DFT results

formula & space group & case & functional & remark & result & measured \\
\hline
Mg$_2$SnTe$_2$I$_2$ & R$\bar{3}$m, rhombohedral & - & r2SCAN+rVV10 & - & shear modulus 14 GPa; Young's modulus 36 GPa & - \\
Zn$_4$GaAlAs$_2$Se$_4$ & C2, monoclinic & - & r2SCAN with spin-orbit coupling & - & split-off energy of the valence edge in r2SCAN 0.334 eV; spin splitting at the valence edge in r2SCAN 0.000 meV; linear coefficient of the valence edge's spin splitting in r2SCAN 0.07 eV Å; share of Rashba's pattern in the valence edge's spins in r2SCAN 48 %; share of the valence edge's spins on one axis in r2SCAN 100 % & - \\
InP & P4$_2$/mnm, tetragonal & - & DFT (PBEsol) & - & volume 27 Å³/atom & InP (F-43m): volume 25.41 Å³/atom (diffraction) \\
Ti$_{11}$Mo$_5$N$_{15}$ & P4mm, tetragonal & - & DFT (PBEsol) & - & formation energy -1.5 eV/atom & - \\
IrIn$_{31}$Sb$_{32}$ & Cm, monoclinic & (511) surface & r2SCAN meta-GGA & - & adsorption energy of whole CH4 in r2SCAN -0.31 eV & - \\
NaCl-type SrTe & - & - & HSE06 hybrid DFT & - & calculated least direct gap 3.26 eV & smallest direct gap 3.6 eV (optical spectroscopy) \\
Ti$_5$Ta$_2$N$_8$ & P$\bar{1}$, triclinic & - & DFT (PBEsol) & - & calculated band gap 0.0 eV & - \\
LiAlSn$_2$F$_{12}$ & R$\bar{3}$, rhombohedral & - & DD-r2SCANH with spin-orbit coupling & - & calculated band gap 10.8 eV & - \\
Ni$_4$Zn$_3$Sn & C2/m, monoclinic & (001) surface, slab: large & r2SCAN meta-GGA & - & adsorption energy of H by r2SCAN -0.34 eV; adsorption energy of O by r2SCAN 0.76 eV; adsorption energy of H less that of O by r2SCAN -1.11 eV & - \\
Bi$_2$MoO$_6$ & Aea2, orthorhombic & - & HSE06 hybrid DFT & - & net magnetic moment 0.0 μB/atom & - \\
Ti2Bi2N & P-3m1 & - & r2SCAN meta-GGA & - & volume 20 Å³/atom & - \\
BaBi2O4 & P1 & - & r2SCAN meta-GGA & - & volume 19 Å³/atom & - \\
CdIn3Ge3SbO14 & R-3m & - & HSEsol & - & net magnetic moment 0.0 μB/atom & - \\
AcAl$_3$ & P6$_3$/mmc, hexagonal & - & r2SCAN meta-GGA & - & volume 24 Å³/atom & - \\
Tm3AlO6 & R-3 & interstitial Ru & r2SCAN, against HSE06's band edges & 4f levels left out & defect's donor level, below the conduction-band bottom 2.15 eV; defect's deepest level, from the nearer band edge 2.27 eV; defect's acceptor level, above the valence-band top 4.20 eV & - \\
Cu5CoAs2Se4 & P-6m2 & - & r2SCAN meta-GGA & the magnetic order is undecided & largest atomic moment 2.10 μB; magnetisation 0.13 T; size of the spin polarisation at Fermi level 31 % & - \\
CuInSnS4 & Imma & - & r2SCAN meta-GGA & - & bulk modulus 79 GPa & - \\
SrBiTaO$_4$F$_2$ & Pc, monoclinic & - & r2SCAN+rVV10 & - & net magnetic moment 0.0 μB/atom & - \\
YPaO4 & I41/amd & - & r2SCAN meta-GGA & - & calculated band gap 3.2 eV & - \\
Cs2ZnGeSe4 & I-42m & - & HSE06+D3 & - & calculated band gap 2.7 eV & - \\
LiFeSb$_2$O$_7$ & Pnna, orthorhombic & - & r2SCAN+U & - & bulk modulus 161 GPa & - \\
LiMgCd$_3$InO$_6$ & C2/c, monoclinic & - & HSE06 hybrid DFT & - & calculated least direct gap 2.50 eV; calculated band gap with spin-orbit coupling 2.31 eV & - \\
Cs$_2$Ir$_2$PtGe$_3$ & Cmcm, orthorhombic & - & DFT (PBEsol) & - & calculated band gap 0.0 eV & - \\
HgCdP$_4$ & F222, orthorhombic & - & r2SCAN+rVV10 & - & formation energy -0.1 eV/atom & - \\